Q: What does revPBE give for Fe2CoNi (space group P4/mmm)?
A: The net moment is 1.95 μB per atom.

Task: estimate the WC result for HfO2 (space group Pca2_1, orthorhombic) (ε_biax = +1.6% in the (010) plane).
Answer: volume 11.2 Å³ per atom
In experiments on unstrained HfO2 (P21/c), the volume is 11.53 Å³/atom (diffraction).

Q: What does PBE give for PtNiTe2 (space group R3m, rhombohedral) (ε_biax = +1% in the (0001) plane)?
A: The density of states within about 0.2 eV of the Fermi level is 0.533 states/eV per atom and the mean Fermi velocity is 6.789 10⁵ m/s.

Task: estimate the PBE result for LaTaO4 (space group Cmc21) (-3.6% biaxial strain in the (001) plane).
Answer: volume 13.6 Å³ per atom
As measured, unstrained LaTaO4 (Cmc21) has a volume of 13.70 Å³/atom (diffraction).

Q: What does rev-vdW-DF2 give for GeBi4Te7 (space group P-3m1, trigonal) (+4.5% [11-20]/[1-100] shear strain)?
A: The energy relative to the unstrained cell is 5.930 meV/atom and the shear stress is 1.267 GPa.

Task: estimate the PBEsol result for HfZr3S8 (space group C2/c, monoclinic).
Answer: energy of formation -1.51 eV per atom

Task: estimate the r²SCAN+rVV10 result for BaPbO2 (space group R-3m, rhombohedral) (remark: without LO-TO splitting).
Answer: top optical phonon 512 cm⁻¹

Q: What does PBEsol give for Nb4TaC2N3 (space group P-6m2, hexagonal)?
A: The density of states within about 0.2 eV of the Fermi level is 0.429 states/eV per atom.

Task: estimate the r2SCAN result for HgZn3S4 (space group Pm, monoclinic) (ε_biax = +3% in the (010) plane).
Answer: lattice constant a 6.601 Å, lattice constant b 3.781 Å, lattice constant c 6.981 Å, density 5.003 g/cm³, mean distance to the nearest neighbour 2.384 Å and shortest distance from Zn to its first shell of neighbours 2.331 Å

Task: estimate the PET-OMat-S (machine-learned potential) result for hexagonal NiSb (ε_biax = +1.5% in the (0001) plane).
Answer: energy relative to the unstrained cell 3.492 meV/atom and mean in-plane stress, positive in tension 2.188 GPa

Task: estimate the PET-OMat-S (machine-learned potential) result for KMgSb (space group P4/nmm, tetragonal).
Answer: volume 32.6 Å³ per atom
Measurements on it find a volume of 31.65 Å³/atom (diffraction).

Q: What does GW (G₀W₀@LDA) give for SiGe (space group P3m1, trigonal) (ε_biax = -1% in the (10-10) plane)?
A: The computed band gap is 0.59 eV.
When Si0.5Ge0.5 (alloy, amorphous) is measured, the optical gap is 1.43 eV (film, hydrogenated a-Si,Ge:H, about 50 at.% Ge, magnetron sputtered, Tauc plot).

Q: What does HSE06 give for Bi2CdS4 (space group I-42d, tetragonal)?
A: The computed band gap is 1.53 eV.

Q: What does PBEsol give for NbTaAg2 (space group Imm2, orthorhombic) (under 3 GPa pressure)?
A: The density of states within about 0.2 eV of the Fermi level is 0.632 states/eV per atom and the mean Fermi velocity is 4.234 10⁵ m/s.

Task: estimate the r2SCAN result for TaNb3As2P2 (space group Pmm2, orthorhombic) (uniaxial strain ∥ [001]: +1.2%).
Answer: volume 16.8 Å³ per atom

Q: What does r2SCAN give for TiCuAl (space group I4mm, tetragonal) (lattice parameters set to NiCuAl values)?
A: The density of states within about 0.2 eV of the Fermi level is 0.639 states/eV per atom and the mean Fermi velocity is 3.155 10⁵ m/s.

Task: estimate the r2SCAN result for Ti2Mo4Co7 (space group R3m, rhombohedral).
Answer: density of states within about 0.4 eV of the Fermi level 1.188 states/eV per atom

Task: estimate the r2SCAN result for a nanosheet of InGaTe3 (remark: doubtful).
Answer: electron affinity 5.14 eV

Task: estimate the PET-OMAD-S (machine-learned potential) result for Ba2PbSnO6 (space group P4/mmm, tetragonal) (uniaxial strain ∥ [110]: -0.5%).
Answer: energy relative to the unstrained cell 0.253 meV/atom and uniaxial stress, positive in tension -1.103 GPa

Q: What does PBE give for Mn2Co4SnSb (space group R-3m, rhombohedral) (lattice parameters set to Mn2Co4GeSb values)?
A: The net moment is 1.36 μB per atom.
In the lab, unstrained Co2MnSn0.5Sb0.5 (alloy, Fm-3m) shows a saturation moment per atom of 1.315 μB (5 K, SQUID).

Task: estimate the PBEsol result for MgZnO2 (space group R3m, rhombohedral).
Answer: lowest optical phonon at the zone centre (negative if imaginary) 115.9 cm⁻¹ and mean electronic relative permittivity 3.867

Task: estimate the r²SCAN+D3(BJ) result for TaMoSn2S8 (space group Pmm2, orthorhombic) (ε_biax = +1% in the (010) plane).
Answer: longest distance from Ta to its first shell of neighbours 2.481 Å and strain normal to the (010) plane -0.451 %

Q: What does PBE give for InGaAsSb (space group R3m, rhombohedral) (+3.6% biaxial strain in (0001), no Poisson relaxation)?
A: The lowest optical phonon at the zone centre (negative if imaginary) is 43.31 cm⁻¹.

Q: What does PBE0@PBE give for Ga6P5As (space group P3m1, trigonal) (+2.25% [0001]/[1-100] shear strain)?
A: The computed band gap is 2.50 eV.